{"formula": "YbTe (ytterbium(II) telluride)", "sg": "P63/mmc", "xc": "r²SCAN", "G [GPa]": 29, "elastic modulus (E) [GPa]": 72}
{"formula": "LiMnF3", "sg": "P-3c1", "xc": "r2SCAN+U", "ΔE_f [eV per atom]": -2.97}
{"formula": "KScSi", "sg": "P4/nmm", "case": "(001) facet", "xc": "r²SCAN", "E_surf [J m⁻²]": 0.18}
{"formula": "zircon-type thorium orthogermanate", "xc": "r²SCAN", "mean atomic volume [Å³ per atom]": 14.4, "measured": "volume = 14.24 Å³/atom (diffraction)"}
{"formula": "Ni2TiO4 (nickel orthotitanate)", "sg": "Fd-3m", "xc": "r2SCAN+U", "magnetic moment [μB/atom]": 0.57}
{"formula": "ordered ScTa0.1Nb0.9O4", "sg": "P2", "xc": "r²SCAN", "remark": "without LO-TO splitting", "highest-frequency Γ mode without LO–TO splitting [cm^-1]": 826}
{"formula": "LaFeSi3", "sg": "I4mm", "xc": "r2SCAN with the coupling to phonons", "Sommerfeld coefficient γ (r2SCAN, SOC-corrected where applicable) [mJ/(mol K²)]": 7.01}
{"formula": "Ca2LaGeN", "sg": "P4/mbm", "case": "temperature: 300, bands: hse06, doping: 20", "xc": "Boltzmann transport with scattering in proportion to the density of states (r2SCAN's bands fitted to HSE06's, with spin-orbit coupling)", "thermopower at 300 K for electron doping of 10²⁰ cm⁻³ in the DOS scattering model [uV/K]": -12, "thermoelectric power for 10²⁰ holes/cm³ at 300 K in the DOS scattering model [uV/K]": 28}
{"formula": "BePtS2", "sg": "P42/mmc", "case": "carriers: both", "xc": "a model fitted to full electron-phonon transport (PBEsol, on bands fitted to HSE06's, with spin-orbit coupling)", "n-type PF_max (averaged over directions, model fitted to full electron-phonon matrix elements) [μW/(cm K²)]": 52, "peak directionally averaged thermoelectric power factor for holes, predicted by a model fit to full matrix elements [μW/(cm K²)]": 29}
{"formula": "InV3O9", "sg": "C2/m", "xc": "r²SCAN", "r2SCAN high-frequency relative permittivity": 5.41}
{"formula": "BaPb2F6", "sg": "Immm", "xc": "r2SCAN+rVV10", "crystallographic density D_x [g cm⁻³]": 6.87, "energy relative to competing phases [meV per atom]": 12, "E_coh per atom [eV per atom]": 4.62}
{"formula": "ordered RbBr0.5Cl2.5", "sg": "P21/m", "case": "(110) facet", "xc": "r2SCAN+rVV10", "E_surf [J m⁻²]": 0.23}
{"formula": "LuHfN2", "sg": "I41/amd", "xc": "r²SCAN", "mean atomic volume [Å³ per atom]": 12.3}
{"formula": "MgGa2GeN4", "sg": "Cmc21", "xc": "HSE", "calculated energy band gap [eV]": 3.34}
{"formula": "GdZr2Ni2RuSb3", "sg": "P3m1", "xc": "r²SCAN", "magnetic moment [μB/atom]": 0.00}
{"formula": "RbAu", "sg": "Pm-3m", "xc": "G₀W₀@r2SCAN, before the exciton", "calculated QP gap E_g (G₀W₀, no e–h interaction) [eV]": 1.56}
{"formula": "HfSnO3", "sg": "R-3", "xc": "r2SCAN+rVV10", "crystallographic density D_x [g cm⁻³]": 6.74, "energy relative to competing phases [meV per atom]": 149, "E_coh per atom [eV per atom]": 6.50}
{"formula": "MgSnN2 (magnesium tin nitride)", "sg": "R-3m", "xc": "HSE", "calculated smallest direct gap [eV]": 3.42, "measured": "MgSnN2 (alloy, Fm-3m): band gap = 2.3 eV"}
{"formula": "TlCuO", "sg": "I41/a", "xc": "r2SCAN+U", "magnetic moment [μB/atom]": 0.00}
{"formula": "Tl2MgSe2", "sg": "R-3m", "xc": "rev-vdW-DF2", "crystallographic density D_x [g cm⁻³]": 7.00, "energy relative to competing phases [meV per atom]": 30}
{"formula": "NiAs-type beryllium selenide", "xc": "r²SCAN", "ΔE_f [eV per atom]": -0.37}
{"formula": "La2TaNbO2N4", "sg": "Pmn21", "case": "(010) surface", "xc": "r²SCAN", "valence band maximum below the vacuum level [eV]": 4.86}
{"formula": "PbGa2O4", "sg": "Pnma", "case": "(010) facet", "xc": "GGA-PBEsol", "valence band maximum below the vacuum level [eV]": 4.83}
{"formula": "Pa3Rh3Sb4", "sg": "Imm2", "xc": "r²SCAN", "ΔE_f [eV per atom]": -0.56}
{"formula": "AgZnPSe4", "sg": "I-4", "case": "(100) facet", "xc": "r2SCAN+rVV10", "E_surf [J m⁻²]": 0.39}
{"formula": "Sr2AgInAs2H2", "sg": "P-4m2", "xc": "r²SCAN", "magnetic moment [μB/atom]": 0.00}
{"formula": "NdYIn2O6", "sg": "P31m", "xc": "HSE", "remark": "4f levels left out", "calculated smallest direct gap [eV]": 3.81}
{"formula": "rutile-type zirconium(IV) oxide", "xc": "r2SCAN with independent particles and G0W0's gap, at long wavelengths", "Δn(ω→0) in the IPA": 0.108, "static refractive index in the independent-particle approximation": 2.03, "measured": "ZrO2 (baddeleyite, P21/c): size of the birefringence = 0.07 (single crystal, at 589 nm); ZrO2 (cubic, Fm-3m): refractive index = 2.1107 (at 1529.58 nm, 298 K, yttria-stabilised cubic zirconia)"}
{"formula": "Ca2Hf5O12", "sg": "P-1", "xc": "r²SCAN", "calculated Kane energy at the minimum direct band gap [eV]": 0.11}
{"formula": "K2TaWO6", "sg": "Fm-3m", "xc": "r²SCAN", "magnetic moment [μB/atom]": 0.00}
{"formula": "WO2F", "sg": "C2/c", "xc": "r2SCAN+U", "remark": "without scattering by spins", "a-axis lattice thermal conductivity κ_lat at 300 K (r2SCAN+U, phonon BTE) [W/mK]": 10.90, "r2SCAN+U phonon thermal conductivity in the b direction at 300 K from the Boltzmann transport equation [W/mK]": 12.57, "lattice thermal conductivity along the c axis at 300 K (BTE, r2SCAN+U) [W/mK]": 12.89, "phonon thermal conductivity κ_ph in the direction where it is highest, from the Boltzmann equation with r2SCAN+U at 300 K [W/mK]": 12.89, "average κ_L at 300 K without isotope scattering (r2SCAN+U, phonon BTE) [W/mK]": 11.88}
{"formula": "KNbS2", "sg": "P63/mmc", "xc": "r2SCAN+rVV10", "G [GPa]": 51, "elastic modulus (E) [GPa]": 126}